{"compound": "Ta2Al", "space_group": "I4/mmm, tetragonal", "method": "HSEsol", "remark": "without LO-TO splitting", "highest zone-center phonon frequency [cm⁻¹]": 312}
{"compound": "MgGa2Se4", "space_group": "P-42m, tetragonal", "method": "PBEsol", "shear modulus (Hill average) [GPa]": 19.61, "Young's modulus (Hill average) [GPa]": 50.66, "elastic constant C11 [GPa]": 62.75, "elastic constant C12 [GPa]": 45.18, "elastic constant C13 [GPa]": 26.82}
{"compound": "LuMgNO", "space_group": "P4/mmm, tetragonal", "system": "+3% biaxial strain in the (110) plane", "method": "r2SCAN50", "computed band gap [eV]": 5.05}
{"compound": "Pb4SnS3Se2", "space_group": "Imm2", "system": "-1% biaxial strain in the (100) plane", "method": "rev-vdW-DF2", "volume [Å³ per atom]": 28.1}
{"compound": "MoIr3", "space_group": "Pm-3m, cubic", "method": "PET-OMAD-S (machine-learned potential)", "volume [Å³ per atom]": 14.2, "experiment": "MoIr3 (P63/mmc): volume 14.29 Å³/atom (diffraction)"}
{"compound": "SrLi2S2", "space_group": "P-3m1, trigonal", "method": "r2SCAN", "hole mass (harmonic mean over directions) [m_e]": 0.672}
{"compound": "Mn5S4Se", "space_group": "Cm, monoclinic", "method": "WC", "remark": "not the ground state", "net magnetic moment [μB per atom]": 2.49}
{"compound": "VSb2", "space_group": "I4/mcm", "method": "PBEsol+DMFT", "largest lasting moment of a d shell in the paramagnet [μB]": 0.502, "largest instantaneous moment of a d shell [μB]": 1.952, "mass enhancement of the quasiparticles": 1.412}
{"compound": "Hf2PdH2", "space_group": "I4/mmm, tetragonal", "method": "r2SCAN", "volume [Å³ per atom]": 12.5}
{"compound": "CuYCl4", "space_group": "I-4, tetragonal", "method": "r2SCAN", "volume [Å³ per atom]": 28.3}
{"compound": "Pd10ZnHg", "space_group": "C2/m", "method": "r2SCAN", "density of states within about 0.4 eV of the Fermi level [states/eV per atom]": 1.121, "highest zone-centre vibration of the computed cell [cm⁻¹]": 214.4, "energy of mixing from Pd5Zn and Pd5Hg in the C2/m structure [meV/atom]": -0.021}
{"compound": "SnO2", "space_group": "P3_221, trigonal", "method": "MACE-MPA-0 (machine-learned potential)", "formation energy [eV per atom]": -1.48, "experiment": "SnO2 (tetragonal, P42/mnm): formation enthalpy -580.7 kJ/mol (298 K)"}
{"compound": "Ti2MoNbC4", "space_group": "P4mm", "method": "PET-MAD-S 1.6 (machine-learned potential)", "lowest optical phonon at the zone centre (negative if imaginary) [cm⁻¹]": 104.5}
{"compound": "La2Cu3Ge", "space_group": "Pmm2, orthorhombic", "method": "r2SCAN", "volume [Å³ per atom]": 21.6}
{"compound": "Sc3SbBi2", "space_group": "P-3m1, trigonal", "method": "HSE06", "lowest optical phonon at the zone centre (negative if imaginary) [cm⁻¹]": 73.95}
{"compound": "Cs2SnCl2Br2", "space_group": "I4/mmm, tetragonal", "method": "PBEsol", "remark": "doubtful", "lowest optical phonon at the zone centre (negative if imaginary) [cm⁻¹]": 10.82}
{"compound": "HfHgTe2", "space_group": "R-3m", "method": "r2SCAN", "computed band gap [eV]": 0.00}
{"compound": "Be4Si3CN8", "space_group": "C2", "system": "-2.4% uniaxial strain along [001]", "method": "PBEsol", "lowest optical phonon at the zone centre (negative if imaginary) [cm⁻¹]": 187.9, "mean electronic relative permittivity": 4.593, "long-wavelength refractive index (mean over directions)": 2.143}
{"compound": "CdIn2SiO6", "space_group": "R-3, rhombohedral", "method": "r2SCAN", "lowest optical phonon at the zone centre (negative if imaginary) [cm⁻¹]": 101.3, "mean lattice thermal conductivity at 300 K [W/(m K)]": 6.554, "lattice thermal conductivity across the c axis at 300 K [W/(m K)]": 6.225, "lattice thermal conductivity along the c axis at 300 K [W/(m K)]": 7.213, "mean lattice thermal conductivity at 300 K with a single isotope of each element [W/(m K)]": 6.582}
{"compound": "Cd5In2S8", "space_group": "I-4m2, tetragonal", "method": "PET-OMAD-S (machine-learned potential)", "formation energy [eV per atom]": -0.60}
{"compound": "YPdCu4", "space_group": "R3m, rhombohedral", "method": "HSE06", "remark": "doubtful: the average over energy may be far from the value at the Fermi level itself, and can even change the other way", "density of states within about 0.2 eV of the Fermi level [states/eV per atom]": 0.480}
{"compound": "Ir4Cu3", "space_group": "R3, rhombohedral", "method": "PBEsol+SOC", "density of states within about 0.2 eV of the Fermi level [states/eV per atom]": 0.945}
{"compound": "Y2CuAgSe4", "space_group": "Cm, monoclinic", "method": "PBEsol", "bulk modulus [GPa]": 51}
{"compound": "Sn2PbO6", "space_group": "Cm, monoclinic", "method": "SevenNet-l3i5 (machine-learned potential)", "transverse speed of sound in a polycrystal [km/s]": 2.317, "elastic Debye temperature [K]": 321.1}
{"compound": "HfTiInN", "space_group": "P-3m1, trigonal", "method": "HSE06", "formation energy [eV per atom]": -1.10}
{"compound": "BaPdInSn", "space_group": "R3m, rhombohedral", "method": "TM", "density of states within about 0.2 eV of the Fermi level [states/eV per atom]": 0.519, "mean Fermi velocity [10⁵ m/s]": 5.228}
{"compound": "ZnCdSn2P3Sb", "space_group": "P1, triclinic", "method": "PBEsol", "computed band gap [eV]": 0.18}
{"compound": "SnGeSi2O8", "space_group": "Cmmm", "method": "r2SCAN", "remark": "without LO-TO splitting", "highest zone-center phonon frequency [cm⁻¹]": 893}
{"compound": "MgZn5O6", "space_group": "P31m", "method": "r2SCAN", "volume [Å³ per atom]": 11.9}
{"compound": "SrCa2As2", "space_group": "P-3m1, trigonal", "method": "r2SCAN+SOC", "computed band gap [eV]": 1.89}
{"compound": "L12 Mn3Ge", "space_group": "Pm-3m, cubic", "method": "r2SCAN", "remark": "without LO-TO splitting", "highest zone-center phonon frequency [cm⁻¹]": 262}
{"compound": "SrZnO2", "space_group": "P3_121, trigonal", "method": "MACE-MPA-0 (machine-learned potential)", "remark": "without LO-TO splitting", "highest zone-center phonon frequency [cm⁻¹]": 564}